Formula & Space group & Case & measured & Theory & Remark & V/N [Å^3/atom] \\
\hline
LiO$_{8}$ & #8 & 6 GPa & - & rev-vdW-DF2 & - & 9.3 \\
cubic titanium trialuminide & - & - & - & HISS+SOC & - & 15.3 \\
wurtzite aluminum nitride & #186 & +0.5% strain applied along the [0001] axis & unstrained AlN (P63mc): volume = 10.43 Å³/atom (diffraction) & PBEsol & - & 10.5 \\
Sc$_{4}$GeSe$_{2}$O & #10 & - & - & PBEsol & - & 17.6 \\
Nb2WVC4 & Cm & - & - & r²SCAN+SOC & - & 10.7 \\
Al$_{2}$SnI$_{6}$ & #146 & - & - & HSE06+D3 & - & 43.3 \\
BaSrGe & #216 & - & - & r2SCAN & - & 40.5 \\
Ag$_{5}$In & #155 & - & - & LDA & - & 16.7 \\
ZrZnAg & #129 & - & - & PBEsol & - & 17.6 \\
Ti$_{2}$MoAlC$_{2}$ & #186 & - & - & r²SCAN+SOC & - & 12.4 \\
CoMoCu & P4/nmm & - & - & TM & doubtful: the cell isn't fully relaxed & 12.5 \\
tantalum digermanide & #70 & - & TaGe2 (P6222): volume = 15.79 Å³/atom (diffraction) & HSEsol+SOC & - & 15.8 \\
ordered NaBa$_{0.5}$Sr$_{0.5}$As & #115 & - & - & r2SCAN & - & 33.0 \\
PdAgO2 & P63/mmc & - & - & MACE-MPA-0 (machine-learned potential) & - & 14.2 \\
Sr$_{2}$CuZn & #160 & +3.6% strain applied along the [11$\bar{2}$0] axis & - & AM05 & doubtful & 31.1 \\
MgCuP & P-62m & - & - & r2SCAN & - & 14.6 \\
ZrZn & #62 & - & ZrZn (Pm-3m): volume = 18.56 Å³/atom (diffraction) & PBEsol & - & 18.1 \\
TaAlCu$_{4}$ & #216 & - & - & PET-OMat-S (machine-learned potential) & - & 13.4 \\
Sn$_{2}$SiS$_{2}$Se$_{4}$ & #156 & 3 GPa & - & PET-OMat-S+D3(BJ) (machine-learned potential) & - & 21.2 \\
TaNb5N6 & P-62m & - & - & r2SCAN & - & 10.6 \\
Ga3NP2 & I-4m2 & -2% uniaxial strain along [001] & - & CHGNet 0.3.0+D3(BJ) (machine-learned potential) & - & 16.9 \\
Ca$_{5}$B$_{3}$O$_{9}$F & #8 & +0.75% strain applied along the [010] axis & unstrained Ca5B3O9F (Cm): volume = 12.59 Å³/atom (diffraction) & MACE-MPA-0 (machine-learned potential) & - & 13.0 \\
LaNaOSe & #129 & - & - & BEEF-vdW & - & 21.9 \\
Cs$_{5}$AgCl$_{4}$ & #139 & - & - & HSE06 & - & 46.1 \\
ordered LiCl$_{0.5}$I$_{0.5}$ & #122 & (001) biaxial strain, ε = -1.5% & - & vdW-DF3-opt1 & - & 25.1 \\
Sc$_{2}$PdAg & #225 & - & - & WC & - & 18.4 \\
ZrFe$_{4}$Au & #216 & (001) biaxial strain, ε = -1% & - & PBEsol & - & 13.1 \\
Ba$_{2}$Bi$_{3}$ & #71 & - & volume = 38.43 Å³/atom (293 K, diffraction) & MACE-MPA-0 (machine-learned potential) & - & 39.7 \\
ordered Ta$_{0.25}$Nb$_{0.75}$As$_{0.25}$P$_{0.75}$ & #25 & - & - & HSE06 & - & 16.0 \\
YTiIrZn & #216 & - & - & PBEsol & - & 17.6 \\
TiWCu & #129 & (110) biaxial strain, ε = +1.2% & - & r2SCAN & - & 14.8 \\
HfThCl$_{8}$ & #119 & (110) biaxial strain, ε = +1.5% & - & r2SCAN & - & 25.7 \\